Simulation summary

1. Sn5MgO6 [No. 156], in the unit cell of MgZn5O6: BLYP calculated bandgap energy 0.0 eV
2. CdI2, sheet: PBE+SOC calculated bandgap energy 2.2 eV
3. Cu3RuW2Ti2 [No. 107]: DFT (PBEsol) calculated bandgap energy 0.0 eV
4. Ba6GeN2Te [No. 187], (0001) biaxial strain, ε = +1%: GLLB-SC (remark: doubtful: the k-points may have missed a band edge, or a crossing of bands) calculated bandgap energy 1.2 eV
5. CdZnS2 [P-4m2]: PBE0@PBE calculated bandgap energy 3.1 eV
6. PbHfBa2O6 [No. 123], under uniaxial strain of -2.4% in the [001] direction: RPBE calculated bandgap energy 0.9 eV
7. Zn3Mg2O5 [No. 119], under uniaxial strain of +1.5% in the [001] direction: DFT-LDA calculated bandgap energy 1.3 eV [lab value: Zn0.6Mg0.4O (alloy, wurtzite, P63mc): optical gap = 4.35 eV (film, 298 K, approximate, excitonic absorption edge, barrier layers, optical transmittance)]
8. α-SnS: GW (G₀W₀@PBE) calculated bandgap energy 1.3 eV [lab value: band gap = 1.1 eV (orthorhombic, approximate)]
9. CsO3Cl [Pmn21], +3% biaxial strain in the (100) plane: HSE06@PBE calculated bandgap energy 7.1 eV
10. In6TeSSe4, sheet, +0.8% in-plane uniaxial strain perpendicular to the shortest lattice vector: r2SCAN meta-GGA calculated bandgap energy 1.9 eV
11. AuNaCs2Cl6 [No. 139], (110) biaxial strain, ε = -1.2%: HSE06@PBE calculated bandgap energy 2.1 eV
12. Mo4S5SeTe2 [P3m1], at 3 GPa: DFT-LDA calculated bandgap energy 0.0 eV
13. GaMn [No. 221], in the unit cell of MnNi: DFT (PBE) calculated bandgap energy 0.0 eV
14. α-GaPO4 [P3121]: HSE06@PBE calculated bandgap energy 6.3 eV [lab value: band gap = 7.1 eV]
15. W3MoTe8, sheet: HSE06@PBE calculated bandgap energy 1.6 eV
16. LuCsS2O8 [No. 12], (100) biaxial strain, ε = +0.5%: PBE+D3 calculated bandgap energy 5.6 eV